Calculated properties

delafossite CuInO2 (R-3m), (0001) in-plane biaxial strain of -2% by revPBE (remark: doubtful: the gap is so narrow that the bands may be crossed or inverted) => calculated band gap 0.13 eV
Li4BaMgSi2 (Pmm2) by PBEsol => volume 20.5 Å³ per atom
Pb2ZrHfO6 (Pmm2) by r2SCAN => density 9.004 g/cm³, mean distance to the nearest neighbour 2.135 Å, lattice constant a 4.124 Å, lattice constant b 8.253 Å, lattice constant c 4.227 Å, mean distance from the Pb site to its 4 nearest neighbours 2.568 Å
Rb2SbBr6 (Fm-3m), (001) in-plane biaxial strain of -1% by PBEsol => density 4.327 g/cm³, mean distance to the nearest neighbour 2.906 Å, shortest distance from Sb to its first shell of neighbours 2.673 Å, longest distance from Sb to its first shell of neighbours 2.682 Å, strain normal to the (001) plane 1.079 %
InAl3O6 (R-3) by MACE-MPA-0+D3(BJ) (machine-learned potential) => shear modulus (Hill average) 95.32 GPa, Young's modulus (Hill average) 242.2 GPa, elastic constant C11 383.4 GPa, elastic constant C12 118.5 GPa, elastic constant C13 76.95 GPa, elastic constant C33 293.7 GPa
MgZnO2 (Cm) by HSE06@PBE => calculated smallest direct gap 3.643 eV [expt.: MgZnO2 (alloy, P63mc): band gap = 4.5 eV (film)]
HfSiC2 (Cm), +6.75% shear strain between [010] and [100] by HSE03 => calculated smallest direct gap 1.405 eV
Gd2Ru7Tl2In14 (Cmmm) by PBE+U => net moment 0.57 μB per atom
ordered Ge1.5Si1.5N4 (P-6), +3% [1-100] uniaxial strain by HSE06 => calculated band gap 4.44 eV
Sr2PbSnO6 (C2/m) by CHGNet 0.3.0+D3(BJ) (machine-learned potential) => volume 14.3 Å³ per atom
ordered Hf0.5Zr0.5O2 (P-4m2) by PBEsol => density 8.442 g/cm³, mean distance to the nearest neighbour 2.062 Å, lattice constant a 3.567 Å, lattice constant c 5.160 Å, mean distance from the Zr site to its 4 nearest neighbours 2.066 Å
In2SbF (P4/nmm) by PBE+D3 => calculated band gap 0.00 eV